Formula	Symmetry	Case	Theory	Remark	Average volume per atom [Å³ per atom]	experimental value
Fr$_3$KBr$_4$	Cmmm, No. 65	+3% uniaxial deformation along [010]	r2SCAN	-	49.2	-
Cu$_2$SnSiP$_4$	C2, No. 5	-	PET-OMAD-S (machine-learned potential)	-	19.0	-
LaRu$_{12}$B$_6$	R$\bar{3}$m, No. 166	-	HSE06	-	12.3	-
InAl$_3$P$_2$As$_2$	Cmm2, No. 35	-	r2SCAN	-	22.8	-
NbRh$_8$	I4/mmm, No. 139	-	GFN1-xTB (tight binding)	-	14.1	-
NiAgSn2	P21/m	-	PET-OMat-S (machine-learned potential)	doubtful: it relaxed to a cell whose proportions differ from the given one's by over 8%	19.6	-
PdSn$_3$	Pmmn, No. 59	-1% biaxial strain parallel to (001)	PBEsol	-	22.7	unstrained PdSn3 (Cmce): volume 22.60 Å³/atom (diffraction)
HfNiGa	P$\bar{6}$2m, No. 189	-	PBEsol	-	15.0	-
Ni$_2$GaS$_4$	Fd$\bar{3}$m, No. 227	-	optB86b-vdW	-	16.5	-
CdI$_3$	C2, No. 5	+1.6% biaxial strain parallel to (100)	r2SCAN	-	46.9	-
PdPbI$_6$	R$\bar{3}$m, No. 166	-0.75% biaxial strain parallel to (0001)	r2SCAN	-	42.2	-
LaTa$_2$Ge$_2$	I4/mmm, No. 139	-0.75% biaxial strain parallel to (100)	r2SCAN	-	20.6	-
Pb$_2$HfSnO$_6$	Fm$\bar{3}$m, No. 225	-	PBEsol	-	13.7	-
Cd$_4$SnTe$_5$	R$\bar{3}$m, No. 166	-	SevenNet-l3i5 (machine-learned potential)	-	29.6	-
Ge$_3$SnC$_4$	Pm, No. 6	-	r2SCAN	-	14.2	-
Cd3PtGa3Ge2	P-62m	at 3 GPa	r2SCAN	-	18.4	-
Sc$_2$PdCu	Fm$\bar{3}$m, No. 225	-	optB86b-vdW	-	17.3	-
PuRu$_3$C	Pm$\bar{3}$m, No. 221	-	HSE06	-	14.0	-
AlBN$_2$	Pmm2, No. 25	-	rev-vdW-DF2	-	10.8	-
CoPt$_3$Ni$_2$V$_3$	Imm2, No. 44	-	r2SCAN	-	13.5	-
NiPdAuZn$_3$	I4/mmm, No. 139	+1.5% biaxial strain parallel to (110)	HSE06	-	14.2	-
HgF$_2$	Pnma, No. 62	-	LDA	-	12.2	HgF2 (Fm-3m): volume 14.17 Å³/atom (diffraction)
Pb$_7$STe$_6$	C2/m, No. 12	-0.5% biaxial strain parallel to (001)	r2SCAN	-	33.4	-
Pb$_5$Ge$_6$C	Pm, No. 6	-	HSE06	-	25.2	-